DFT-r2SCAN run on ordered Zr0.5Ti0.5B (space group P21/c) finished: mean atomic volume = 12.2 Å³ per atom
DFT-r2SCAN run on ZrCaLi2As4 (space group P4mm), biaxial ε∥ = -0.75%, (110) plane finished: mean atomic volume = 18.9 Å³ per atom
DFT-r2SCAN run on Sr6IrO (space group P-31m) finished: mean atomic volume = 40.3 Å³ per atom
rev-vdW-DF2 run on Sb4SeO7 (space group P-1) finished: mean atomic volume = 16.0 Å³ per atom
PET-OMat-S+D3(BJ) (machine-learned potential) run on CH6N3O4Re (space group P-1), pressurized to 6 GPa finished: mean atomic volume = 8.5 Å³ per atom; vs experiment: CH6N3O4Re (P-1) at ambient pressure: volume 10.30 Å³/atom (100 K, diffraction)
PET-MAD-S 1.6 (machine-learned potential) run on MgPbSe2 (space group C2/m) finished: mean atomic volume = 25.0 Å³ per atom
DFT-r2SCAN run on MgSr4Se5 (space group I4/mmm) finished: mean atomic volume = 29.1 Å³ per atom
PET-OMat-S (machine-learned potential) run on Co4Rh5Zn (space group P4/mmm) finished: mean atomic volume = 12.9 Å³ per atom
DFT (LDA) run on Al6OsReU4 (space group P-3m1) finished: mean atomic volume = 17.1 Å³ per atom
DFT-HSE06 run on AlTlO2 (space group Ima2) finished: mean atomic volume = 15.1 Å³ per atom; vs experiment: AlTlO2 (R-3m): volume 14.90 Å³/atom (diffraction)
HISS run on LaGa2 (space group P6/mmm), -1% uniaxial strain along [1-100] finished: mean atomic volume = 23.7 Å³ per atom; vs experiment: unstrained LaGa2 (P6/mmm): volume 23.79 Å³/atom (diffraction)
HSE06+D3 run on SiBr3 (space group R-3) finished: mean atomic volume = 37.1 Å³ per atom; vs experiment: SiBr3 (C2/m): volume 33.76 Å³/atom (173 K, diffraction)
HSEsol run on Al2Cu3 (space group R-3m) finished: mean atomic volume = 13.1 Å³ per atom
DFT-r2SCAN run on Nb2Ti3Cu4 (space group P-3m1) finished: mean atomic volume = 14.9 Å³ per atom
r2SCAN+D3(BJ) run on Al2In2STe3 (space group P3m1), biaxial ε∥ = -1%, (0001) plane finished: mean atomic volume = 30.7 Å³ per atom
DFT-r2SCAN run on cubic PbCsCl3 (space group Pm-3m), biaxial ε∥ = +1%, (001) plane finished: mean atomic volume = 37.0 Å³ per atom; vs experiment: unstrained PbCsCl3 (Pm-3m): volume 35.22 Å³/atom (diffraction)
rev-vdW-DF2 run on Sc6S2Se2Te5 (space group C2/m) finished: mean atomic volume = 26.8 Å³ per atom
DFT-r2SCAN run on In2Au4Ca (space group I4/mmm) finished: mean atomic volume = 20.8 Å³ per atom
DFT-r2SCAN run on Hf2Zr2O (space group P4/mmm) finished: mean atomic volume = 18.4 Å³ per atom
PET-MAD-S 1.6 (machine-learned potential) run on PdSiSe (space group Pca21) finished: mean atomic volume = 18.0 Å³ per atom
rev-vdW-DF2 run on CoCl3 (space group C2/m) finished: mean atomic volume = 19.8 Å³ per atom
r2SCAN+D3(BJ) run on HfZrSnSe6 (space group R-3), R-3 order with 100% unlike pairs finished: mean atomic volume = 26.0 Å³ per atom
DFT-r2SCAN run on Ni3Pt2Mo3Mn2 (space group P4/mmm), biaxial ε∥ = -1%, (110) plane (remark: doubtful) finished: mean atomic volume = 13.5 Å³ per atom
DFT-PBEsol run on CoTa7 (space group Im-3m) finished: mean atomic volume = 16.7 Å³ per atom
DFT-r2SCAN run on ordered Al0.75Ga0.25O (space group C2), biaxial ε∥ = +1%, (001) plane finished: mean atomic volume = 13.0 Å³ per atom
DFT-r2SCAN run on Cu6GaSb (space group Pmm2) finished: mean atomic volume = 13.3 Å³ per atom
DFT-HSE06 run on SnSc2MgO6 (space group P-6m2) finished: mean atomic volume = 12.0 Å³ per atom
rVV10 run on C2H5N7O4 (space group P21/c), pressurized to 1.5 GPa finished: mean atomic volume = 8.8 Å³ per atom; vs experiment: C2H5N7O4 (P21/c) at ambient pressure: volume 9.37 Å³/atom (153 K, diffraction)
DFT-PBEsol run on SnS (space group P-6m2) finished: mean atomic volume = 23.1 Å³ per atom; vs experiment: SnS (Pnma): volume 24.54 Å³/atom (diffraction)
PET-OMAD-S+D3(BJ) (machine-learned potential) run on C4Te6 (space group P21/c), at 2 GPa finished: mean atomic volume = 21.5 Å³ per atom
HSE12s run on NiPd5Ge4 (space group Pm), under uniaxial strain of -0.75% in the [100] direction finished: mean atomic volume = 15.3 Å³ per atom
DFT-PBEsol run on Co7Mo3W2Nb (space group R3m), biaxial ε∥ = -1.2%, (0001) plane finished: mean atomic volume = 12.3 Å³ per atom